At the r2SCAN meta-GGA level, Y5SeS5 (C2/m) shows a volume per atom of 23 A^3/atom.

In the lab, Sr3Ag2 (R-3) shows a volume of 35.54 Å³/atom (diffraction). According to r2SCAN meta-GGA, Sr3Ag2 (R-3, no. 148) has a volume per atom of 36 A^3/atom.

According to r2SCAN meta-GGA, PbCu2Te2S (Imm2, no. 44) has a volume per atom of 27 A^3/atom.

According to HSE06 hybrid DFT, CuHg2InSe4 (I-4, no. 82) has a volume per atom of 27 A^3/atom.

Experiment gives Mg3BN3 (P63/mmc) a volume of 12.46 Å³/atom (diffraction). According to r2SCANh, low-pressure Mg3BN3 has a volume per atom of 12 A^3/atom.

At the r2SCAN+rVV10 level, Cu2MoO5 (C2/m, no. 12) shows a volume per atom of 13 A^3/atom.

At the r2SCAN meta-GGA level, Y4SiSe3 (I4/mmm, no. 139) shows a volume per atom of 24 A^3/atom.

According to r2SCAN meta-GGA, Hf6N5 (C2/m) has a volume per atom of 13 A^3/atom.

At the r2SCAN meta-GGA level, Ca2TbRuO6 (P21/c) shows a volume per atom of 13 A^3/atom.

According to r2SCAN meta-GGA, Pr3AsSe2 (Immm, no. 71) has a volume per atom of 28 A^3/atom.

According to HSE06 hybrid DFT, HgCdS2 (P3m1, no. 156) has a volume per atom of 26 A^3/atom.

At the r2SCAN meta-GGA level, BaPd2Sn (Pmmn) shows a volume per atom of 26 A^3/atom.

According to r2SCAN meta-GGA, Zr6N (R-3, no. 148) has a volume per atom of 21 A^3/atom.

According to r2SCAN meta-GGA, Pd8Ge (I4/mmm) has a volume per atom of 15 A^3/atom.

According to r2SCAN meta-GGA, Ga2GeO5 (P-1) has a volume per atom of 11 A^3/atom.

When MgCuAs (Pnma) is measured, the volume is 16.40 Å³/atom (diffraction). According to r2SCAN meta-GGA, MgCuAs (Pnma, no. 62) has a volume per atom of 16 A^3/atom.

Measurements on Mn2SiO4 (Pnma) find a volume of 11.61 Å³/atom (diffraction). According to r2SCAN+U, Mn2SiO4 (Pnma, no. 62) has a volume per atom of 12 A^3/atom.

According to r2SCAN meta-GGA, LaCoSi3 (I4mm) has a volume per atom of 17 A^3/atom.

According to r2SCAN meta-GGA, Ac4GaSi3 (Pmm2) has a volume per atom of 29 A^3/atom.

In the lab, LaSb3O9 (P21/m) shows a volume of 13.25 Å³/atom (293 K, diffraction). At the r2SCAN+D4 level, LaSb3O9 (Cmcm, no. 63) shows a volume per atom of 13 A^3/atom.

According to r2SCAN meta-GGA, Sc2GaAs (Cmcm, no. 63) has a volume per atom of 20 A^3/atom.

According to r2SCAN meta-GGA, Ti4Ni2P3 (Amm2, no. 38) has a volume per atom of 13 A^3/atom.

At the r2SCAN meta-GGA level, Y3NiZn3Ge2 (P-62m, no. 189) shows a volume per atom of 19 A^3/atom.

According to r2SCAN meta-GGA, Sc4AsS3 (R-3m, no. 166) has a volume per atom of 18 A^3/atom.

According to r2SCAN meta-GGA, Y3Te4 (Cmmm, no. 65) has a volume per atom of 33 A^3/atom.

At the r2SCAN+U level, Al4V2O9 (P-3c1, no. 165) shows a volume per atom of 9 A^3/atom.

At the r2SCAN meta-GGA level, BaZn2O3 (Cmc21, no. 36) shows a volume per atom of 15 A^3/atom.

According to r2SCAN+rVV10, Cs2HgGeTe4 (I-42m, no. 121) has a volume per atom of 38 A^3/atom.

At the r2SCAN0 level, CuMgVO4 (Cmcm, no. 63) shows a volume per atom of 11 A^3/atom.

According to r2SCAN meta-GGA, Pr4Mg5Ge6 (Cmc21) has a volume per atom of 24 A^3/atom.

At the r2SCAN meta-GGA level, BaTa7O9 (P4/mmm, no. 123) shows a volume per atom of 13 A^3/atom.

At the r2SCAN meta-GGA level, Cd2SiO5 (Imm2, no. 44) shows a volume per atom of 17 A^3/atom.